DFT results

crystal & symmetry & system & method & remark & result & measured \\
\hline
PbHgCa & P6_3mc, hexagonal & - & DFT-r2SCAN & - & theoretical E_gap 0.00 eV & - \\
KScSi2O7H2 & P2_1, monoclinic & - & DFT-r2SCAN & - & optical dielectric constant calculated with r2SCAN 2.65 & - \\
C6H2O2NBr3 & C2/c, monoclinic & - & r2SCAN+D4 & - & magnetic moment 0.00 μ_B/atom & - \\
CrMnRb2F6 & P4/mmm, tetragonal & - & r2SCAN+U & - & E_f -2.94 eV per atom & - \\
Pd2CuNa6O6 & Immm, orthorhombic & temperature: 800 & PET-OMat, by classical dynamics at 300 K & - & linear expansion coefficient α at room temperature from uMLIP molecular dynamics 19.1 ppm/°C & - \\
NbTlO4 & C2/c, monoclinic & - & r2SCAN+rVV10 & - & magnetic moment 0.00 μ_B/atom & - \\
Fe3CoO6 & R32, rhombohedral & - & DFT-r2SCAN & - & V/N 9.6 Å^3/atom & - \\
CsBi & P41 & - & DFT-PBE & - & V/N 61.6 Å^3/atom & - \\
LaNiGa2 & Cmmm & - & DFT-r2SCAN & - & theoretical E_gap 0.00 eV & - \\
SnCuF6 & P-1, triclinic & - & DFT-PBE & - & V/N 14.7 Å^3/atom & volume 13.44 Å³/atom (diffraction) \\
MoWCaO7 & Pma2, orthorhombic & - & DFT-r2SCAN & - & bulk elastic modulus 54 GPa & - \\
CsCuMnF6 & P-1 & - & r2SCAN+U & - & E_f -2.60 eV per atom & - \\
hexagonal dichromium nitride & - & - & DFT-PBE & - & magnetic moment 0.00 μ_B/atom & - \\
Ti2Ta3Pt3 & P63/mcm & - & DFT-r2SCAN & - & mass per unit volume 15.23 g/cc; formation energy with respect to competing phases 138 meV per atom; cohesive energy (E_coh) 6.88 eV per atom; electronic density of states at the Fermi level N(EF) 0.97 per eV per atom & - \\
PdGeI4 & I4/mcm, tetragonal & - & rev-vdW-DF2 & - & V/N 32.7 Å^3/atom & - \\
U2OsIr5 & P4/mmm & - & DFT-r2SCAN & - & mass per unit volume 20.81 g/cc; cohesive energy (E_coh) 7.44 eV per atom; electronic density of states at the Fermi level N(EF) 0.578 per eV per atom & - \\
BeBa2H6 & C2, monoclinic & start: HSE06 & derived from G0W0 from HSE06 & - & G0W0 correction to the HSE06 band gap 1.43 eV & - \\
CsRbV2F6 & Fm-3m & - & r2SCAN+U & - & V/N 15.2 Å^3/atom & - \\
Na2Ca2ThO5 & C2/m & - & DFT-r2SCAN & - & static relative permittivity 14.1 & - \\
strontium germanate (SrGeO3) & Cmcm, orthorhombic & - & DFT-HSE06 & - & theoretical direct band gap 5.00 eV; mass per unit volume 4.39 g/cc; formation energy with respect to competing phases 62 meV per atom & SrGeO3 (cubic perovskite, Pm-3m): smallest direct gap 3.5 eV; SrGeO3 (triclinic, P-1): density 4.47 g/cm³ (direct density measurement) \\
VBaO3 & P6_3/mmc, hexagonal & - & r2SCAN+U & - & largest local moment 0.53 Bohr magnetons; magnetisation μ0M 0.00 T; energy of the lowest non-ferromagnetic order relative to the ferromagnetic state -76 meV per magnetic atom & - \\
Zn11Pd6Ca2 & R-3m, rhombohedral & - & DFT-r2SCAN & - & V/N 16.1 Å^3/atom & - \\
WLi2Cl6 & C2/m, monoclinic & - & r2SCAN+rVV10 & the magnetic order is undecided & largest local moment 1.11 Bohr magnetons; magnetisation μ0M 0.00 T; energy of the lowest non-ferromagnetic order relative to the ferromagnetic state -1 meV per magnetic atom & - \\
NbNaN2 & R-3m, rhombohedral & - & DFT-r2SCAN & - & shear modulus of elasticity 102.8 GPa; tensile modulus 249 GPa & - \\
Co2MgO3 & P-3m1, trigonal & - & r2SCAN+U & - & V/N 9.6 Å^3/atom & - \\
Mn11SiO24 & P2, monoclinic & - & r2SCAN+U & - & V/N 9.0 Å^3/atom & - \\
Cu2SrS2 & C2/m, monoclinic & - & DFT-HSE06 & - & theoretical E_gap 1.70 eV & - \\
PdLaSi3 & I4mm, tetragonal & - & r2SCAN+rVV10 & - & mass per unit volume 6.00 g/cc; formation energy with respect to competing phases -3 meV per atom; cohesive energy (E_coh) 5.37 eV per atom; electronic density of states at the Fermi level N(EF) 0.25 per eV per atom & - \\
cobalt monoboride (CoB) & Pnma, orthorhombic & - & DFT-r2SCAN & - & mass per unit volume 7.67 g/cc; formation energy with respect to competing phases -136 meV per atom; cohesive energy (E_coh) 5.75 eV per atom; electronic density of states at the Fermi level N(EF) 0.11 per eV per atom & density 7.32 g/cm³ (orthorhombic) \\
corundum-type rhodium(III) oxide & - & - & r2SCAN+rVV10 & - & E_f -0.93 eV per atom & Rh2O3 (phase not stated): formation enthalpy -383 kJ/mol (298 K) \\
Ra2SeBr2 & P-3m1 & - & DFT-HSE06 & - & theoretical E_gap 3.88 eV & - \\
Ba2LaTaO6 & P21 & - & DFT-HSE06 & - & V/N 16.4 Å^3/atom & - \\